Simulation summary

At the HSE06 level, Zn2Cd4SeS3Te2 (space group #5) shows a V/N of 27 A^3/atom.
According to r2SCAN, Mg2BaP2 (space group #139) has a V/N of 24 A^3/atom.
At the r2SCAN level, Ni2Sc2Ge (space group #71) shows a V/N of 16 A^3/atom.
At the WC level, SrLaGa2 (space group Amm2) shows a V/N of 28 A^3/atom.
According to LDA, scheelite-type MoCaO4 (space group #88) ((110) plane strained biaxially by +2%) has a V/N of 13 A^3/atom. When unstrained MoCaO4 (I41/a) is measured, the volume is 12.99 Å³/atom (298 K, diffraction).
According to r2SCAN+D3(BJ), CdI2-type SiS2 (space group #164) has a V/N of 18 A^3/atom. Experiment gives SiS2 (I-42d) a volume of 21.34 Å³/atom (diffraction).
According to PET-MAD-S 1.6 (machine-learned potential), Mo3TaNb4 (space group #123) has a V/N of 17 A^3/atom.
According to PBEsol, AuBa2P (space group #225) ((111) plane strained biaxially by +1.5%) has a V/N of 29 A^3/atom.
According to rMS-RPBEl, Ni3Ba2 (space group #164) has a V/N of 28 A^3/atom.
At the PBEsol level, VAl3Fe6Si2 (space group #65) (ε_[001] = +0.8%, uniaxial) shows a V/N of 11 A^3/atom.
According to r2SCAN+rVV10, ZrHfS2Se2 (space group #1) has a V/N of 24 A^3/atom.
At the SCAN level, K6O2S (space group #162) (pressurized to 3 GPa) shows a V/N of 26 A^3/atom.
At the r2SCAN level, InSc3N4 (space group #221) shows a V/N of 12 A^3/atom.
According to r2SCAN, Zn4CdS3Se2 (space group #160) has a V/N of 22 A^3/atom.
According to MACE-MPA-0 (machine-learned potential), MoSnO4 (space group #109) (remark: not the ground state) has a V/N of 12 A^3/atom.
According to WC, Al4BSb5 (space group #160) has a V/N of 27 A^3/atom.
At the MS-PBEl level, BiNbBaO6 (space group #149) shows a V/N of 17 A^3/atom.
According to HSE06, CoSb2 (space group #140) has a V/N of 19 A^3/atom.
At the optB86b-vdW level, K2CaHfS4 (space group P2/m) shows a V/N of 24 A^3/atom.
According to HSE06, Pt2MoW (space group #123) has a V/N of 15 A^3/atom.
According to optPBE-vdW, ScLi2BO4 (space group #82) has a V/N of 10 A^3/atom.
According to vdW-DF-cx, InZr2 (space group #194) has a V/N of 22 A^3/atom.
At the PET-OMat-S (machine-learned potential) level, Mn2SrP2 (space group #164) shows a V/N of 18 A^3/atom.
At the PBEsol+D3(BJ) level, gamma-nitrogen (N) (pressurized to 2 GPa) shows a V/N of 15 A^3/atom.
According to PBEsol, CaZn2P2 (space group P-3m1) has a V/N of 18 A^3/atom. Experiment gives it a volume of 19.31 Å³/atom (diffraction).
At the LDA level, B3N2P (space group #119) shows a V/N of 7 A^3/atom.
At the SevenNet-0 (machine-learned potential) level, WMgSrBaO6 (space group #216) (pressurized to 7.5 GPa) shows a V/N of 13 A^3/atom.
According to WC, Al2Se2Te (space group #71) has a V/N of 24 A^3/atom.
At the HSE06 level, GaCo7 (space group #225) shows a V/N of 12 A^3/atom.
According to OFR2, Pt3Hf2 (space group #139) has a V/N of 17 A^3/atom.
At the optPBE-vdW level, GaZnZr2 (space group #123) shows a V/N of 19 A^3/atom.
At the AM05 level, AlNi2Mg (space group #123) (ε_[110] = +1.5%, uniaxial) shows a V/N of 13 A^3/atom.